First-principles data

Within HSE06, PdMoZr$_{2}$ in P4/mmm (keeping the Ti$_{2}$MoPd lattice) is found to have an electronic DOS in a window of about ±0.2 eV centered on the Fermi energy of 0.403 states/eV per atom and an average electron speed at the Fermi level of 3.792 10⁵ m/s.
Within r2SCAN, MgPt3In2 in P-3m1 is found to have a crystallographic density D$_{x}$ of 13.62 g cm⁻³, an average nearest-neighbor distance of 2.781 Å, an a of 4.591 Å, a lattice parameter c of 5.606 Å and a mean Pt-site bond distance (CN = 8) of 2.810 Å.
Within MACE-MPA-0+D3(BJ) (machine-learned potential), BiTlAg$_{2}$I$_{4}$Br$_{2}$ in P1 is found to have a minimum optical phonon frequency ω$_{min}$ at the Γ point (imaginary modes negative) of 21.73 1/cm.
Within WC, RuTi$_{2}$Hf in P4/mmm is found to have a computed VBM–CBM gap of 0.0 eV.
Within PBEsol, LiBa2AgP2 in P-6m2 is found to have a minimum optical phonon frequency ω$_{min}$ at the Γ point (imaginary modes negative) of 67.65 1/cm.
Within MS0, CsCl-type RuV is found to have a computed VBM–CBM gap of 0.0 eV. As measured, RuV (Pm-3m) has a band gap of 0 eV (CsCl type, a metal, no gap).
PbO$_{2}$ in Pnnm (external pressure of 1.5 GPa) was studied in r2SCAN (remark: without LO-TO splitting), where its top zone-centre optical mode equals 649 1/cm. As measured, PbO2 (P42/mnm) at ambient pressure has a highest zone-centre phonon of 653 cm⁻¹ (Raman).
Within r2SCAN, Sn$_{2}$CdPbSb$_{4}$ in I-4 (-0.8% (001) biaxial strain) is found to have a computed VBM–CBM gap of 0.0 eV.